First-principles data

PBE gives β-pyrochlore CsO6Os2 a spin magnetic moment of Os of 0.00 μ_B.
B3LYP predicts that C14 Os2Y in P63/mmc has a spin magnetic moment of Os of 0.26 μ_B.
revPBE+D3 gives LaOs2 in P63/mmc a spin magnetic moment of Os of 0.00 μ_B.
AM05 predicts that osmium dioxide (OsO2) in P42/mnm has a spin magnetic moment of Os of 0.00 μ_B.
rev-vdW-DF2 gives Os2Sc in P63/mmc a spin magnetic moment of Os of 0.00 μ_B.
PBE+D3 gives NaO3Os in Pnma a spin magnetic moment of Os of 0.74 μ_B. When it is measured, the ordered moment is 1 μB (perovskite, for Os).
BEEF-vdW predicts that pyrochlore KO6Os2 has a spin magnetic moment of Os of 0.00 μ_B.
PBE gives Ca3LiO6Os in R-3c a spin magnetic moment of Os of 1.23 μ_B. In the lab, it shows an ordered moment of 2.2 μB (for Os, neutron powder diffraction).